DFT results

At the r²SCAN+D3(BJ) level, C20H28I2O4 (No. 14) shows a volume of 10.1 Å³ per atom.
At the PBEsol level, HfTi3Bi2P2 (P3m1) shows a volume of 18.9 Å³ per atom.
According to MACE-MPA-0 (machine-learned potential), AgPt2S4 (No. 10) has a volume of 19.8 Å³ per atom.
At the PET-OMat-S (machine-learned potential) level, Cd4Hf3SnO12 (P-1) (+3% uniaxial strain along [001]) shows a volume of 12.9 Å³ per atom.
At the LDA level, BiScPb2O6 (No. 225) shows a volume of 13.9 Å³ per atom.
According to rVV10, GaAuSeTe (No. 160) has a volume of 27.4 Å³ per atom.
According to r²SCAN, Zn5Cd3Te8 (No. 160) (pressure: 6 GPa) has a volume of 27.9 Å³ per atom.
According to MACE-MPA-0 (machine-learned potential), Ag5LaSe4 (No. 12) has a volume of 25.0 Å³ per atom.
According to r²SCAN, hexagonal triberyllium dinitride (biaxially strained by +3% in the (0001) plane) has a volume of 7.1 Å³ per atom. In experiments on unstrained Be3N2 (Ia-3), the volume is 6.75 Å³/atom (diffraction).
According to PBEsol, SrRhAg2F8 (I-4m2) (at 6 GPa) has a volume of 12.7 Å³ per atom.
According to SevenNet-l3i5 (machine-learned potential), Fe3PdPt2 (No. 156) has a volume of 13.6 Å³ per atom.
According to PBEsol, LaBiO4 (C2/c) has a volume of 14.7 Å³ per atom.
At the PBEsol level, Y5CsS8 (No. 12) (biaxially strained by -3.6% in the (001) plane) shows a volume of 25.3 Å³ per atom.
At the PBEsol level, AlCuAg2Se4 (No. 82) (under uniaxial strain of +1.2% in the [001] direction) shows a volume of 23.2 Å³ per atom.
At the MACE-MPA-0 (machine-learned potential) level, Ni2Ru3La (No. 191) shows a volume of 16.4 Å³ per atom.
According to SevenNet-0 (machine-learned potential), NiBaO2 (No. 152) has a volume of 17.3 Å³ per atom. Experimentally, NiBaO2 (Cmcm) has a volume of 15.58 Å³/atom (diffraction).